Computed values

According to GGA-PBE, a (11-20)-oriented surface of InBP2 (space group R3m) (7.4 Å thick film) has an ionization energy of 5.0 eV. At the SevenNet-0 (machine-learned potential) level, KCuNb2O6 (space group R32) shows a volume of 12 Å³/atom. At the HSE06@PBE level, the (110) surface of Pb2SeTe (space group P4mm) (9.5 Å film) shows an ionization energy of 4.8 eV. At the PET-OMAD-S (machine-learned potential) level, the (110) surface of NaIn (space group Pm-3m) (13.4 Å film) shows a surface energy of 0.3 J/m2. In experiments on Cs2Te (Pnma), the formation enthalpy is -361.42 kJ/mol, or -1.2486 eV/atom (solution calorimetry). According to GGA-PBEsol, Cs2Te (space group Pnma) has an energy of formation of -1.0 eV/atom. At the r²SCAN level, the Si_Ga defect (site 1 of 5) in Ga5InN6 (space group P3m1) (on 1 of 15 sublattice sites) shows a lattice constant a of 3.224 Å, a lattice constant c of 15.99 Å, a mean distance from the doped site to its 4 nearest neighbours of 1.789 Å and a change in volume per atom of -0.393 %. According to HSE, a (11-20)-oriented surface of ZnSnN2 (space group P3m1) (6.8 Å thick film) has an electron affinity of 5.0 eV. At the PBE+D4 level, a (010)-oriented surface of bismite (Bi2O3) (12.1 Å thick film) (remark: doubtful: it includes the strain energy of another functional's geometry) shows a surface energy of 0.6 J/m2. At the PET-OMat-S (machine-learned potential) level, ScH2Cl (space group P6/mmm) shows a volume of 14 Å³/atom. At the MACE-MPA-0 (machine-learned potential) level, ordered Ba0.5Ca0.5Hf0.25Ti0.75O3 (space group P-4) shows a volume of 13 Å³/atom. When PtPb4 (P4/nbm) is measured, the volume is 26.55 Å³/atom (diffraction). According to GGA-PBEsol, PtPb4 (space group Ccce) has a volume of 27 Å³/atom. According to GGA-PBEsol, ordered Ti0.5Zr0.5O2 (space group P2_1/c) has a hole mass (harmonic mean over directions) of 2.704 m_e and a highest zone-centre vibration of the computed cell of 782.3 cm⁻¹. At the GGA-PBE level, a (100) film of Ti2Mo3 (about 13 Å thick ({211} on the underlying cubic axes), with Ta for the outermost Ti) shows a work function of 3.3 eV. According to PET-OMat-S (machine-learned potential), the Va_Si[0] defect (site 5 of 5) in ordered Ge0.5Si2.5C (space group Pmm2) (pure-element reservoirs, 32-atom supercell) has a defect formation energy of 2.9 eV. At the r²SCAN level, YF3 (space group Pm-3m) shows a lattice constant a of 4.350 Å. At the r2SCAN+D3(BJ) level, the Cd_Ga defect (site 1 of 2) in InGa2P3 (space group P3m1) (on 1 of 8 sublattice sites) (remark: doubtful: it includes the strain energy of another functional's geometry) shows a substitution energy of 1.5 eV. At the GGA-PBE level, a neutral Hf vacancy (next to 2 C and 4 N) in Hf2CN (space group P4/mmm) (32-atom cell) shows a density of states within about 0.4 eV of the Fermi level of 0.173 states/eV per atom. At the DFT-LDA level, PbZnSSe (space group P6_3mc) (remark: doubtful: it includes the strain energy of another functional's geometry) shows an energy of formation of -0.5 eV/atom. According to r²SCAN, the Pb_Al defect in ordered Ga0.5Al0.5B2N3 (space group Cm) (on 1 of 6 sublattice sites) has a substitution energy of 10.5 eV. At the DFT-LDA level, a (110)-oriented surface of AuPdZn2 (space group Fm-3m) (4.4 Å thick film) (remark: doubtful) shows a density of states within about 0.2 eV of the Fermi level of 0.292 states/eV per atom. At the GGA-PBE level, the Ti_i[0] defect in ordered Hf0.25Zr0.5Ti0.25O2 (space group P-42m) (pure-element reservoirs, 24-atom supercell) (remark: doubtful: it includes the strain energy of another functional's geometry) shows a defect formation energy of 2.0 eV. At the GGA-PBEsol level, a (100)-oriented surface of ordered InTe0.5S0.5 (space group Pmn2_1) (8.5 Å thick film) (remark: doubtful: it includes the strain energy of another functional's geometry) shows a surface energy of 0.4 J/m2. According to vdW-DF-cx, the Si_i[0] defect in Co4NiSi10 (space group C2/m) (supercell size: 45 atoms) has a density of states within about 0.4 eV of the Fermi level of 0.231 states/eV per atom. At the GGA-PBEsol level, a (100)-oriented surface of anhydrite (CaSO4) (10.5 Å thick film) shows an electron affinity of 1.8 eV.